First-principles data

When alpha-zinc pyrovanadate is calculated with r²SCAN, the lattice constant a is 7.459 Å, the unit-cell parameter b is 8.285 Å, the c-axis length is 10.12 Å, the crystallographic density D$_{x}$ is 3.938 g/cm³, the mean NN distance is 1.746 Å and the lattice angle β of the conventional cell is 111.6 degrees. Measurements on Zn2V2O7 (C2/c) find a = 7.434, b = 8.325, c = 10.095 Å (powder X-ray diffraction, on the paper's own axes). We ran GGA-PBEsol on tetragonal hafnium zirconium titanium oxide Hf$_{2}$ZrTiO$_{8}$ (P$\bar{4}$2m) (-0.5% (001) biaxial strain) and found that its lattice constant a is 5.001 Å, its c-axis length is 5.055 Å, its crystallographic density D$_{x}$ is 8.198 g/cm³, its mean NN distance is 1.985 Å, its shortest Zr nearest-neighbour distance is 2.106 Å and its maximum first-shell Zr–neighbour separation r$_{max}$ is 2.286 Å. We ran r²SCAN on Al3B4P5As2 (Imm2) (-1.5% biaxial strain in the (010) plane) and found that its lattice constant a is 3.438 Å, its unit-cell parameter b is 3.528 Å, its c-axis length is 35.53 Å, its crystallographic density D$_{x}$ is 3.305 g/cm³, its mean NN distance is 2.128 Å and its shortest Al nearest-neighbour distance is 2.274 Å. When MnNi5Zn6 (Immm) is calculated with GGA-PBEsol, the lattice constant a is 3.776 Å, the unit-cell parameter b is 6.613 Å, the c-axis length is 11.29 Å, the crystallographic density D$_{x}$ is 8.727 g/cm³ and the mean NN distance is 2.480 Å. We ran rVV10 on triclinic C$_{22}$H$_{12}$N$_{2}$O$_{2}$S (P$\bar{1}$) (pressure: 3 GPa) and found that its lattice constant a is 6.650 Å, its unit-cell parameter b is 10.15 Å, its c-axis length is 10.32 Å, its crystallographic density D$_{x}$ is 1.804 g/cm³, its mean NN distance is 1.205 Å and its shortest O nearest-neighbour distance is 1.454 Å. When C22H12N2O2S (P-1) is measured, a = 7.175, b = 10.612, c = 10.682 Å (173.1 K, X-ray diffraction, on the paper's own axes). When monoclinic Bi4 S3 Te3 (Cm) (-3% (0001) biaxial strain) is calculated with r2SCAN+D3(BJ), the lattice constant a is 7.048 Å, the unit-cell parameter b is 4.069 Å, the c-axis length is 20.59 Å, the crystallographic density D$_{x}$ is 7.444 g/cm³, the mean NN distance is 2.930 Å and the shortest Te nearest-neighbour distance is 2.988 Å. We ran r²SCAN on tetragonal magnesium platinum palladium antimonide MgPt$_{4}$PdSb (P4/mmm) (+0.75% (001) biaxial strain) and found that its lattice constant a is 3.993 Å, its c-axis length is 7.472 Å, its crystallographic density D$_{x}$ is 14.40 g/cm³, its mean NN distance is 2.710 Å, its shortest Sb nearest-neighbour distance is 2.677 Å and its maximum first-shell Sb–neighbour separation r$_{max}$ is 2.677 Å. When CaPb2Zr3O9 (Cmmm) (at 4.5 GPa) is calculated with HSE06, the lattice constant a is 5.820 Å, the unit-cell parameter b is 17.41 Å, the c-axis length is 4.082 Å, the crystallographic density D$_{x}$ is 7.006 g/cm³, the mean NN distance is 2.168 Å and the average distance from the Zr site to its 6 nearest neighbors is 2.055 Å. When orthorhombic intermetallic CoCu$_{5}$Pd$_{3}$ (Imm2) is calculated with GGA-PBEsol, the lattice constant a is 3.536 Å, the unit-cell parameter b is 8.030 Å, the c-axis length is 7.895 Å, the crystallographic density D$_{x}$ is 10.31 g/cm³, the mean NN distance is 2.553 Å and the shortest Pd nearest-neighbour distance is 2.569 Å. We ran r²SCAN on CoPS (P213) and found that its lattice constant a is 5.401 Å, its crystallographic density D$_{x}$ is 5.142 g/cm³ and its mean NN distance is 2.178 Å. Experiment gives CoPS (pyrite-type derivative) a density of 5.08 g/cm³ (298 K, tetragonal, X-ray density). When cubic cesium potassium titanium fluoride Cs$_{2}$KTiF$_{6}$ (Fm$\bar{3}$m) (-2.25% (111) biaxial strain) is calculated with r²SCAN, the lattice constant a is 9.041 Å, the crystallographic density D$_{x}$ is 4.202 g/cm³, the mean NN distance is 2.271 Å, the shortest Ti nearest-neighbour distance is 1.979 Å, the maximum first-shell Ti–neighbour separation r$_{max}$ is 1.979 Å and the strain along the (111) plane normal is 2.647 %. When unstrained Cs2KTiF6 (cubic elpasolite, Fm-3m) is measured, a = 9.12 Å. When rhombohedral scandium indium aluminum nitride ScIn$_{2}$Al$_{2}$N$_{5}$ (R3m) (R3m-ordered, unlike-pair fraction 40%) is calculated with r²SCAN, the lattice constant a is 3.334 Å, the c-axis length is 41.34 Å, the crystallographic density D$_{x}$ is 4.988 g/cm³ and the mean NN distance is 1.993 Å. We ran r²SCAN on Be8HfTa3 (Fmmm) and found that its lattice constant a is 6.067 Å, its unit-cell parameter b is 7.327 Å, its c-axis length is 12.67 Å, its crystallographic density D$_{x}$ is 9.357 g/cm³ and its mean NN distance is 2.259 Å. When cubic intermetallic MgIrNiGa (F$\bar{4}$3m) is calculated with GGA-PBEsol, the lattice constant a is 5.986 Å, the crystallographic density D$_{x}$ is 10.68 g/cm³ and the mean NN distance is 2.592 Å. We ran r²SCAN on hexagonal silver gold aluminum oxide AgAuAl$_{2}$O$_{4}$ (P$\bar{6}$m2) and found that its lattice constant a is 2.890 Å, its c-axis length is 12.24 Å, its crystallographic density D$_{x}$ is 7.931 g/cm³ and its mean NN distance is 1.967 Å. When cubic perovskite BaNbO$_{3}$ (Pm$\bar{3}$m) (pressure: 12 GPa) is calculated with r²SCAN, the lattice constant a is 4.022 Å, the crystallographic density D$_{x}$ is 7.101 g/cm³, the mean NN distance is 2.178 Å, the shortest Ba nearest-neighbour distance is 2.844 Å, the maximum first-shell Ba–neighbour separation r$_{max}$ is 2.844 Å and the (V − V$_{0}$)/V$_{0}$ is -5.567 %. In experiments on BaNbO3 (perovskite, Pm-3m) at ambient pressure, a = 4.093 Å (second of two samples, powder diffraction). When rhombohedral As3 Ga3 In1 Sb1 (R3m) is calculated with r²SCAN, the lattice constant a is 4.158 Å, the c-axis length is 41.20 Å, the crystallographic density D$_{x}$ is 5.415 g/cm³ and the mean NN distance is 2.519 Å. When 6R-TaS2 (R3m) (-0.8% uniaxial strain along [1-100]) is calculated with r2SCAN+D3(BJ), the lattice constant a is 3.323 Å, the c-axis length is 35.75 Å, the crystallographic density D$_{x}$ is 7.104 g/cm³, the mean NN distance is 2.458 Å, the shortest Ta nearest-neighbour distance is 2.454 Å and the maximum first-shell Ta–neighbour separation r$_{max}$ is 2.472 Å. Experiment gives unstrained TaS2 (2s, P63/mmc) a density of 6.93 g/cm³ (x-ray). Experiment gives unstrained TaS2 (6R, R3m) a = 3.34 Å. We ran GGA-PBEsol on tetragonal intermetallic Ru$_{3}$Co$_{2}$ (I4/mmm) (-1.2% [001] uniaxial strain) and found that its lattice constant a is 2.626 Å, its c-axis length is 17.58 Å, its crystallographic density D$_{x}$ is 11.53 g/cm³, its mean NN distance is 2.507 Å, its shortest Co nearest-neighbour distance is 2.424 Å and its maximum first-shell Co–neighbour separation r$_{max}$ is 2.626 Å. We ran r2SCAN+D3(BJ) on 1T-NbS2 (P-3m1) (+1.2% uniaxial strain along [1-100]) and found that its lattice constant a is 3.393 Å, its c-axis length is 5.853 Å, its crystallographic density D$_{x}$ is 4.502 g/cm³, its mean NN distance is 2.472 Å, its shortest S nearest-neighbour distance is 2.472 Å and its maximum first-shell S–neighbour separation r$_{max}$ is 2.477 Å. Experimentally, NbS2 (P-3m1) has a = 3.42, c = 5.938 Å (film, 293 K, synchrotron powder XRD). Experimentally, unstrained NbS2 (phase not stated) has a density of 4.4 g/cm³. We ran r²SCAN on tetragonal iron titanium silicide Fe$_{4}$TiSi$_{3}$ (P4/mmm) (+1% (001) biaxial strain) and found that its lattice constant a is 3.966 Å, its c-axis length is 5.525 Å, its crystallographic density D$_{x}$ is 6.794 g/cm³, its mean NN distance is 2.402 Å, its shortest Ti nearest-neighbour distance is 2.446 Å and its maximum first-shell Ti–neighbour separation r$_{max}$ is 2.446 Å. We ran r2SCAN+D3(BJ) on trigonal Se2 Sn1 Te2 Zr1 (P$\bar{3}$m1) (-1.5% (0001) biaxial strain) and found that its lattice constant a is 3.875 Å, its c-axis length is 13.17 Å, its crystallographic density D$_{x}$ is 6.043 g/cm³, its mean NN distance is 2.803 Å, its shortest Sn nearest-neighbour distance is 2.894 Å and its maximum first-shell Sn–neighbour separation r$_{max}$ is 2.894 Å. When tetragonal uranium palladium antimonide UPdSb$_{2}$ (P4/nmm) (+1% (001) biaxial strain) is calculated with GGA-PBEsol, the lattice constant a is 4.347 Å, the c-axis length is 9.334 Å, the crystallographic density D$_{x}$ is 11.07 g/cm³, the mean NN distance is 2.926 Å, the shortest Sb nearest-neighbour distance is 2.750 Å and the maximum first-shell Sb–neighbour separation r$_{max}$ is 3.227 Å. When ScZr2Rh4Zn (R-3m) is calculated with r²SCAN, the lattice constant a is 4.514 Å, the c-axis length is 22.19 Å, the crystallographic density D$_{x}$ is 8.965 g/cm³, the mean NN distance is 2.728 Å, the shortest Zn nearest-neighbour distance is 2.779 Å and the maximum first-shell Zn–neighbour separation r$_{max}$ is 3.129 Å.